Calculated properties

TiHf2VO8 (Pmmm, no. 47)
functional: DFT (LDA)
mean density of states in a window of roughly ±0.4 eV centred on EF: 0.246 states/eV per atom
spin polarization near EF: 91.34 %
maximum site-projected spin moment: 0.977 Bohr magnetons

monoclinic ZrO2
functional: DFT-PBEsol
conduction-band effective mass: 1.40 m_0

GaB2Sb3 (P3m1, no. 156)
functional: hybrid DFT (HSE06)
calculated band gap Eg: 0.00 eV

Ca2AuN (Fm-3m, no. 225)
functional: DFT (r2SCAN)
conduction-band effective mass: 0.17 m_0

TlY2CuS4 (Cmcm, no. 63)
functional: r2SCAN+rVV10
volume per atom: 22.6 A^3/atom

YRh3C (Pm-3m, no. 221), uniaxial strain ∥ [111]: +1.5%
functional: DFT-PBE
volume per atom: 14.6 A^3/atom

SnC6 (P6/mmm, no. 191)
functional: DFT-PBE
mean density of states in a window of roughly ±0.2 eV centred on EF: 0.251 states/eV per atom

CuAlCl4 (P-42c, no. 112)
functional: DFT-PBEsol
calculated band gap Eg: 2.60 eV
experiment: optical gap 4.3 eV (powder, diffuse reflectance edge)

hexagonal Na3Sb (P63/mmc, no. 194), -0.8% (0001) biaxial strain
functional: DFT-PBE
remark: without LO-TO splitting
maximum zone-center phonon frequency (no LO-TO splitting): 209 cm-1

WSbI (P-6m2, no. 187)
functional: optB88-vdW
calculated band gap Eg: 0.00 eV

Eu2MgO3 (Immm, no. 71), -2.4% biaxial (010) strain at constant perpendicular cell length
functional: DFT-PBEsol
calculated band gap Eg: 0.00 eV

beta-SnS (Cmcm, no. 63), uniaxial strain ∥ [001]: +0.8%
functional: rev-vdW-DF2
strain-induced change in total energy: 0.286 meV atom⁻¹
σ (uniaxial, tension positive): 0.512 GPa

ZrTiO4 (I-4m2, no. 119), +2% (001) biaxial strain
functional: DFT-PBE
calculated band gap Eg: 2.05 eV
experiment: unstrained ZrTiO4 (alloy, Pbcn): band gap 3.65 eV (diffuse reflectance at room temperature)

HFeO2 (P-1)
functional: LDA (VWN)
calculated band gap Eg: 0.16 eV

MgZnW2O8 (P2, no. 3), uniaxial strain ∥ [001]: -2.4%
functional: HSE06@PBE
calculated band gap Eg: 4.95 eV

In4Al2As5Sb (Cm, no. 8), +2% (100) biaxial strain
functional: DFT (r2SCAN)
volume per atom: 28.3 A^3/atom

Zr2TiMoN4 (I-4m2, no. 119)
functional: DFT (r2SCAN)
ΔEf: -1.48 eV atom⁻¹

Sc3TaO7 (C2221, no. 20)
functional: DFT-PBE
remark: doubtful
harmonic mean of the directional hole effective masses: 1.994 m_0

6H-ZnS (P63mc, no. 186)
functional: PBEsol+D3
lowest zone-center optical phonon frequency (negative if imaginary): 47.10 cm-1

Co2CS (Pmn21, no. 31)
functional: DFT-PBE
cell length a: 2.764 angstrom
cell parameter along the b axis: 6.175 angstrom
lattice parameter c: 5.213 angstrom
calculated density: 6.045 g/cm³
average distance from each atom to its closest neighbor: 1.969 angstrom
shortest center-to-vertex distance in the C coordination polyhedron: 1.834 angstrom

KBiO2 (R-3m, no. 166), pressure: 10 GPa
functional: HSE06@PBE
calculated minimum direct band gap: 2.818 eV

Sn2Ge3Si3 (Cm), +1% uniaxial strain along [100], other dimensions held
functional: DFT-PBE
mean density of states in a window of roughly ±0.2 eV centred on EF: 0.041 states/eV per atom
strain-induced change in total energy: 0.921 meV atom⁻¹
σ (uniaxial, tension positive): 1.255 GPa

delafossite ScCuO2 (R-3m, no. 166)
functional: DFT (r2SCAN)
conduction-band effective mass: 0.70 m_0

YGaAlN3 (Cm, no. 8)
functional: DFT-PBE
calculated minimum direct band gap: 2.522 eV